Simulation summary

monoclinic HfO2 by TPSS (remark: doubtful: it includes the strain energy of another functional's geometry) → E_f -3.6 eV/atom [observed: formation enthalpy -1113 kJ/mol, or -3.845 eV/atom (monoclinic, 298 K)]
HfSnS2Se2 in Pm, monoclinic, nanosheet, 1 layer thick by PET-MAD-S 1.6 (machine-learned potential) (remark: doubtful: it includes the strain energy of another functional's geometry) → E_f -1.0 eV/atom
Pb2SSe in P4/nmm by SevenNet-l3i5 (machine-learned potential) → E_f -0.6 eV/atom
IrRuRh3NiAl6 in Fmmm, orthorhombic by SevenNet-l3i5 (machine-learned potential) → E_f -1.0 eV/atom
Nb3AsP2 in Cm, monoclinic by PET-OMat-S (machine-learned potential) → E_f -0.9 eV/atom
AuIn2Sn2 in Aea2, orthorhombic by DFT-PBEsol → E_f -0.1 eV/atom
CaMoO4 in I4_1/a, tetragonal by DFT-PBEsol (remark: doubtful: it includes the strain energy of another functional's geometry) → E_f -2.6 eV/atom [observed: formation enthalpy -1545 kJ/mol (298.15 K, solution calorimetry and solubility)]
Al4BSb5 in Imm2, orthorhombic by DFT-PBEsol → E_f 0.1 eV/atom
ordered Sn0.5Ge0.25Si0.25 in R3m, rhombohedral by PW91 (remark: doubtful: it includes the strain energy of another functional's geometry) → E_f 0.2 eV/atom
GaSb-I by DFT-PBE (remark: doubtful: it includes the strain energy of another functional's geometry) → E_f -0.1 eV/atom [observed: formation enthalpy -41.8 kJ/mol (298 K)]
1T-CrTe2, nanosheet, 1 layer thick by RPBE (remark: doubtful: it includes the strain energy of another functional's geometry) → E_f -0.2 eV/atom
MgSe2O5 in Pbcn, orthorhombic by MACE-MPA-0+D3(BJ) (machine-learned potential) → E_f -1.5 eV/atom
Pb3SiC2 in P3m1 by DFT (LDA) (remark: doubtful: it includes the strain energy of another functional's geometry) → E_f 0.8 eV/atom
cuprite-type Ag2O by BLYP (remark: doubtful: it includes the strain energy of another functional's geometry) → E_f -0.2 eV/atom [observed: formation enthalpy -31 kJ/mol (298 K, Kubaschewski thermochemical tables)]
ordered GaAs0.75P0.25 in P-43m, cubic by PBE+D3(BJ) → E_f -0.3 eV/atom
InGaAlAs3 in Imm2, orthorhombic by DFT-PBEsol → E_f -0.3 eV/atom
InGa2Al2N5 in Cm, monoclinic by optB88-vdW (remark: doubtful: it includes the strain energy of another functional's geometry) → E_f -0.9 eV/atom
Bi2InSbS2Te4 in Pm, monoclinic, nanosheet, 1 layer thick by SevenNet-0+D3(BJ) (machine-learned potential) → E_f -0.3 eV/atom
TiSi3O8 in P3m1, trigonal by MACE-MPA-0 (machine-learned potential) → E_f -3.0 eV/atom
ordered Si1.5Sn0.5C in Cmc2_1, orthorhombic by DFT-PBEsol → E_f 0.3 eV/atom
Y3AlO6 in R3, rhombohedral by DFT-PBE (remark: doubtful: it includes the strain energy of another functional's geometry) → E_f -3.3 eV/atom
SiC in R-3m by DFT-r2SCAN → E_f 0.0 eV/atom [observed: SiC (β, cubic, F-43m): formation enthalpy -65.3 kJ/mol, or -0.338 eV/atom (298 K)]
BiSb3Se3Te3 in Pm, monoclinic, nanosheet, 1 layer thick by PET-OMat-S+D3(BJ) (machine-learned potential) → E_f -0.1 eV/atom
Fe2PdPt5 in Fmmm by DFT-r2SCAN (remark: doubtful: it includes the strain energy of another functional's geometry) → E_f -0.2 eV/atom
InSbSe3 in R3m, sheet, 1 layer by r²SCAN+D3(BJ) → E_f -0.4 eV/atom
ZnSiN2 in R3m, rhombohedral by optB88-vdW (remark: doubtful: it includes the strain energy of another functional's geometry) → E_f -0.8 eV/atom
Li6VBr7Cl in I4mm, tetragonal by rSCAN (remark: doubtful: it includes the strain energy of another functional's geometry) → E_f -1.8 eV/atom
AgAu4In5 in Pm, monoclinic by PET-MAD-S 1.6 (machine-learned potential) → E_f -0.2 eV/atom
ordered GaP0.5As0.5 in Pm, monoclinic by DFT-r2SCAN → E_f -0.5 eV/atom
Tl2TiF6 in P-3m1, trigonal by DFT-r2SCAN → E_f -3.0 eV/atom
Pd4Te7Se in R3 by DFT-PBEsol → E_f -0.3 eV/atom
orthorhombic MnP in Pnma by DFT-PBE → E_f -0.6 eV/atom [observed: formation enthalpy -23 kcal/mol (298 K)]